Calculated properties

formula	symmetry	case	theory	remark	result	expt.
GaB₃Sb₂As₂	Cm, No. 8	-	DFT (PBEsol)	-	volume per atom 17.7 Å³ per atom	-
BaIrRhO6	P312	-	MS-PBEl	-	formation enthalpy -1.20 eV per atom	-
MgScAlO4	Imma	-	HSE06 hybrid DFT	without LO-TO splitting	top zone-centre optical mode 700 1/cm	MgScAlO4 (alloy, R-3m): highest zone-centre phonon 840 cm⁻¹ (polarised Raman scattering)
Sc₂RuCo	Fm3̄m, No. 225	-	DFT (PBEsol)	-	electronic DOS in a window of about ±0.2 eV centered on the Fermi energy 0.601 states/eV per atom; mean magnitude of the group velocity on the Fermi surface 5.385 10⁵ m/s; shear modulus (VRH average) 66.00 GPa; Hill Young's modulus EH 171.9 GPa; stiffness matrix element C11 254.7 GPa; stiffness matrix element C12 89.71 GPa	-
CuAu₂In₄	R3̄m, No. 166	-	r²SCAN+rVV10	-	electronic DOS in a window of about ±0.2 eV centered on the Fermi energy 0.363 states/eV per atom	-
Cu3Au-type Pt₃Sn	-	-	SCAN	-	volume per atom 15.8 Å³ per atom	volume 16.00 Å³/atom (diffraction)
Pt₅InP	P4/mmm, No. 123	-	DFT-LDA	-	electronic DOS in a window of about ±0.2 eV centered on the Fermi energy 0.173 states/eV per atom	-
LaScCu₂O₄	P3̄m1, No. 164	-	DFT (PBEsol)	-	shear modulus (VRH average) 26.25 GPa; Hill Young's modulus EH 73.39 GPa; stiffness matrix element C11 151.7 GPa; stiffness matrix element C12 79.60 GPa; stiffness matrix element C13 98.77 GPa	-
FeNi₃S₄	P4̄3m, No. 215	-	PBEsol+DMFT	-	largest local d moment surviving at long times in the paramagnet 0.804 μB; maximum instantaneous local moment of a d shell 1.984 μB; ratio of the quasiparticle effective mass to the band mass 1.721	-
wolframite-type GaTaO₄	-	uniaxially strained by +0.5% along [100]	r2SCAN meta-GGA	-	elastic strain energy 0.173 meV per atom; uniaxial stress σ (positive in tension) 1.048 GPa	-
In₅AlSb₆	P4̄m2, No. 115	-	DFT (PBEsol)	without LO-TO splitting	top zone-centre optical mode 298 1/cm	-
ZrTiSe4	P2/m	-3% biaxial strain in the (100) plane	rVV10	-	electronic DOS in a window of about ±0.2 eV centered on the Fermi energy 0.244 states/eV per atom; elastic strain energy 16.93 meV per atom; mean in-plane normal stress in the tension-positive convention -3.921 GPa	-
ordered SrSe₀.₅Te₀.₅	R3m, No. 160	-	r2SCAN meta-GGA	-	volume per atom 34.5 Å³ per atom	-
CsKBi2O4	C2	-	SevenNet-0 (machine-learned potential)	-	volume per atom 23.9 Å³ per atom	-
BaSiTeO6	P-6c2	-	DFT (PBEsol)	-	theoretical electronic band gap 3.30 eV	-
Ag₂WS₄	I4̄2m, No. 121	uniaxially strained by +3% along [100]	r²SCAN+rVV10	without LO-TO splitting	top zone-centre optical mode 453 1/cm	-